Computed values

formula; symmetry; case; experiment; method; remark; result
Ga4NPAs2; Fmm2; -; -; GFN1-xTB (tight binding); -; energy relative to the I-4 ordering 8.624 meV/atom
Co2PbBi3; Pnnm; -; -; DFT-PBE; -; magnetic moment 0.00 μB per atom
Li8PtO6; R-3; at 5 GPa; -; DFT-PBEsol; -; cell volume per atom 8.0 A^3/atom
ZrSiO4; F-43m; -; ZrSiO4 (zircon, I41/amd): shear modulus 109 GPa (single crystal, 298 K, isotropic average, nonmetamict), Young's modulus 206 GPa; rigid-ion Morse (force field); -; "G_VRH 18.09 GPa; Young's modulus (Voigt–Reuss–Hill average) 51.37 GPa; elastic stiffness constant C11 118.1 GPa; elastic stiffness constant C12 100.3 GPa; elastic stiffness constant C44 28.97 GPa"
TlI; -; freestanding sheet, in-plane εxx = εyy = +4.5%; -; PBE0@PBE; -; E_vac − E_CBM 2.08 eV
TaNbS5; Imma; at 2 GPa; -; DFT-r2SCAN; doubtful: the average over energy may be far from the value at the Fermi level itself, and can even change the other way; near-Fermi-level density of states (DOS, window half-width ≈ 0.4 eV) 0.377 states/eV per atom
ordered LiTa0.5Nb0.5O3; R-3; -; -; HSE06@PBE; -; theoretical min. direct gap 4.842 eV
Hf2ZrTiO8; Cm; at 2 GPa; -; DFT-HSE06; -; theoretical min. direct gap 4.670 eV
FeCoB2; Pmn21; -; -; DFT-PBEsol; -; magnetic moment 0.26 μB per atom
ordered Zr0.75Ti0.25N; P4/mmm; (001) biaxial strain, ε = +0.75%; -; DFT-PBE; without LO-TO splitting; maximum zone-center phonon frequency (no LO-TO splitting) 605 1/cm
Sr2HfRuO6; P4/mbm; -; -; DFT-r2SCAN; -; "near-Fermi-level density of states (DOS, window half-width ≈ 0.4 eV) 0.179 states/eV per atom; spin polarisation near the Fermi level -91.11 %; maximum spin magnetic moment on a single atom 1.174 Bohr magnetons"
ordered PbS0.5Se0.5; P4/nmm; -; -; rVV10; -; lowest ω_opt(Γ) (< 0 if imaginary) 16.42 1/cm
Be12Mn; I4/mmm; -; -; DFT-PBEsol; -; theoretical bandgap energy 0.00 eV
CaCo2B2O6; I4cm; -; -; PBE+U; -; "a-axis lattice constant 8.967 Å; unit-cell edge length c 6.089 Å"
orthorhombic MgGeN2; Pna21; -; -; DFT-PBEsol; -; first-shell Ge bond distance (max.) 1.875 Å
ordered Sn0.25Si0.75C; P3m1; (0001) biaxial strain, ε = -3%; -; PBE0; -; theoretical min. direct gap 3.888 eV
ordered SrZr0.5Ti0.5O3; Fm-3m; -; -; LAK; -; cell volume per atom 13.3 A^3/atom
Ge3Sc2Se3Te3; C2/m; -; -; DFT-PBE; -; theoretical min. direct gap 0.584 eV
21R-SiC; -; uniaxially strained by -3% along [1-100]; -; DFT-PBEsol; -; avg. transverse strain εT 0.494 %
clinoenstatite (MgSiO3); P21/c; uniaxially strained by +1.2% along [100]; unstrained MgSiO3 (P21/c): volume 10.41 Å³/atom (diffraction); DFT-PBEsol; -; cell volume per atom 10.5 A^3/atom
YLuO3; R32; -; -; DFT-PBE; without LO-TO splitting; maximum zone-center phonon frequency (no LO-TO splitting) 576 1/cm
CdHgAsCl; P3m1; at a pressure of 1 GPa; -; DFT (LDA); -; theoretical bandgap energy 0.00 eV
ZrFe6Ge6; P6/mmm; +2.4% biaxial strain in the (11-20) plane; unstrained ZrFe6Ge6 (P6/mmm): ordered moment 1.96 μB (for Fe, 2 K, powder neutron diffraction); SCAN; -; "near-Fermi-level density of states (DOS, window half-width ≈ 0.4 eV) 0.490 states/eV per atom; spin polarisation near the Fermi level -15.89 %; maximum spin magnetic moment on a single atom 2.582 Bohr magnetons"
ScTaPd2Si2; R3m; -; -; PET-OMat-S (machine-learned potential); -; bulk modulus B 140 GPa